First-principles data

At the anisotropic Eliashberg theory in PBEsol level, ScPdGe (P-62m) shows a superconducting critical temperature Tc (anisotropic Migdal–Eliashberg) of 1.8 K. In the lab, ScPdGe (P-62m) shows a superconducting temperature of 0.9 K (by resistivity and heat capacity, on a polycrystal).
According to r²SCAN, tetragonal Hf4N5(001) (I4/m, no. 87) has an E_surf of 1.40 J/m².
At the PBEsol+DMFT at 600 K with a fixed double counting level, orthorhombic Fe2Ga3Mn (Cmmm, no. 65) (double counting: fixed, bands: pbesol, kelvin: 600, wavelength: 5000) shows a band gap in the paramagnetic state (DMFT optics) of 0.0 eV, a DMFT reflectance at 5000 nm of 82 %, an absorption coefficient at a wavelength of 5000 nm from dynamical mean-field theory of 24.7 per μm, a ∫σ_DMFT(ω)dω/∫σ_band(ω)dω for ħω below 0.5 eV of 43 %, a DMFT-calculated solar-weighted absorptance of the optically smooth metal of 44.2 % and a DMFT-calculated visible light transmission (VLT) through a 10 nm metal layer of 24 %.
According to the Boltzmann equation for a metal (on r2SCAN's electron-phonon coupling, with PBEsol's spin-orbit correction), CaTh4Bi5 (Immm) has an electron λ_mfp (300 K, r2SCAN, any SOC correction applied) of 5.0 nm, an intrinsic (phonon-limited) resistivity ρe-ph at room temperature (r²SCAN plus SOC correction, if any) of 53.03 μΩ cm, a 300 K resistivity of 8-nm-wide square nanowires from r2SCAN, corrected for spin-orbit interaction where applicable of 52.4 μΩ cm, a Drude relaxation time at room temperature (r2SCAN, with any spin-orbit correction) of 9.9 fs, a ratio of the resistivity along the least conductive direction to that along the most conductive of 1.97 and a phonon-limited resistivity along the most conductive direction at room temperature of 41.78 μΩ cm.
At the r²SCAN level, rhombohedral Hf4N3 (R3m, no. 160) shows a ΔHf of -1.67 eV atom⁻¹.
According to r2SCAN+rVV10, orthorhombic GaIn2Se4Tl (I222, no. 23) has a density ρ of 6.39 g/cm^3, a signed distance to the hull of all other phases (positive above) of 49 meV per atom and a cohesion energy of 3.30 eV atom⁻¹.
At the r2SCAN+U level, spinel magnesium cobaltite(100) (no spin) shows an E_surf of 1.63 J/m².
According to r2SCAN+rVV10, monoclinic BaPd2S3(001) (P21/m, no. 11) has an E_surf of 0.71 J/m².
At the AMSET without the carriers' screening of phonons (r2SCAN's bands fitted to HSE06's, with spin-orbit coupling) level, hexagonal indium(II) telluride (InTe) (P63/mmc, no. 194) shows a relative contribution of polar optical phonons to electron scattering in the pure crystal at 600 K of 92 %, a thermoelectric power factor (PF) anisotropy ratio, best/worst axis, with electron doping optimised for the best axis (AMSET, T = 600 K) of 1.3, an AMSET power factor at 600 K and optimal electron doping along the most favourable axis of 28.6 μW/(cm K²), an electrical conductivity at an electron concentration of 10¹⁹ cm⁻³ and 600 K (AMSET) of 127 S/cm and an electron mobility at n = 10¹⁹ cm⁻³ and 600 K (AMSET) of 80 cm² V⁻¹ s⁻¹.
At the r²SCAN level, Ba3GaO5 (I4/mcm) shows a V/N of 17.2 Å³ per atom.
According to r²SCAN, orthorhombic AlGe3Hf2(100) (Amm2, no. 38) has an electron work function of 4.36 eV.
At the Boltzmann equation in PET-MAD, on a structure that the potential relaxed and DFT didn't, with Li's mass set to 23 level, tetragonal LiLuO2 (I41/amd, no. 141) (temperature: 300, mass of: Li, mass: 23.0) shows an average fractional linewidth Γ/ω at room temperature from the ML-potential phonon BTE with a fictitious mass for one atomic species of 26.08 %.
At the TASK level, Mg4Nb2O9 (P-3c1) shows a theoretical energy gap of 4.76 eV.
According to r2SCAN+rVV10, CuMg2InS4 (Pmn21) (temperature: 300, grain: 20) has a lattice thermal conductivity along [001] at room temperature obtained by solving the BTE with r2SCAN force constants of 6.53 W/m·K.
According to Meep, on r2SCAN with the gap of HSE06, chalcopyrite silver aluminum ditelluride (gap: HSE06, wavelength: 334, period: 90, width: 27, height: 137) has an extinction ratio of the wire-grid polarizer at 334 nm of 19.7 dB and a TM transmittance of the wire grid at 334 nm of 71 %.
At the r2SCAN+U+rVV10 level, orthorhombic CoLiO4Sb (Imma, no. 74) shows a maximum atomic magnetic moment μ_max of 2.60 μ_B, a magnetization of 0.00 T and an energetic preference for ferromagnetism over the lowest-lying alternative ordering of -5 meV per magnetic atom.
According to r²SCAN, orthorhombic C4Nb3Ti (Cmmm, no. 65) has an intermediate-to-maximum principal plasma frequency ratio of 0.99, a solar absorptance of a flat surface of 43 %, a T_vis (daylight, 200 nm thick film) of 0.00 %, a plasmonic figure of merit −ε′/ε″ at 555 nm of 0.00, a spectral reflectance at 555 nm of 36 % and a polarised reflectance contrast ΔR at 555 nm of 0 points.
At the r²SCAN level, hexagonal GeScTc (P-62m, no. 189) (spin-orbit: if heavy) shows a 300 K resistivity of 8-nm-wide square nanowires from r2SCAN, corrected for spin-orbit interaction where applicable of 163.0 μΩ cm.
At the HSE06 level, tetragonal CaCuF4 (I4/mcm, no. 140) (remark: without scattering by spins) shows a BTE-calculated a-axis lattice thermal conductivity κL at room temperature at the HSE06 level of 3.99 W/m·K, a b-axis lattice thermal conductivity at room temperature (HSE06, phonon BTE) of 3.99 W/m·K, a phonon thermal conductivity along c at room temperature from Boltzmann transport calculations with the HSE06 hybrid functional of 4.51 W/m·K, an isotopically pure mean κL at room temperature (HSE06, BTE) of 4.18 W/m·K and a phonon thermal conductivity in the direction of highest conductivity at room temperature from HSE06 Boltzmann transport calculations of 4.51 W/m·K.
According to r2SCAN+rVV10, rhombohedral AsInSeZn (R3m, no. 160) has a ΔHf of -0.55 eV atom⁻¹.
At the r²SCAN level, cubic O8SiZr3 (P-43m, no. 215) shows an aa component of the lattice thermal conductivity tensor at room temperature (BTE with r2SCAN force constants) of 7.40 W/m·K, a b-axis lattice thermal conductivity at room temperature from the Boltzmann transport equation with r2SCAN of 7.40 W/m·K, a lattice thermal conductivity along [001] at room temperature obtained by solving the BTE with r2SCAN force constants of 7.40 W/m·K, a phonon MFP at 50% of cumulative κL at room temperature from the Boltzmann transport equation with r2SCAN of 28.8 nm, a κL (avg., isotopically pure, 300 K, r2SCAN-BTE) of 7.47 W/m·K and a four-phonon contribution to the total scattering rate of heat-carrying phonons at room temperature (BTE, r2SCAN) of 6.1 %.
At the HSE06 level, hexagonal lanthanum fluoroselenide (LaSeF) (P63/mmc, no. 194) shows a theoretical direct gap Eg^dir of 2.62 eV. Experiment gives LaSeF (P63/mmc) a band gap of 2.81 eV (powder, diffuse reflectance).
At the HSE06 level, monoclinic AgO8V3 (P21/m, no. 11) shows a theoretical energy gap of 2.07 eV.
At the r²SCAN level, famatinite-type In0.25Ga0.75P(211) (I-42m, no. 121) shows an E_surf of 0.99 J/m².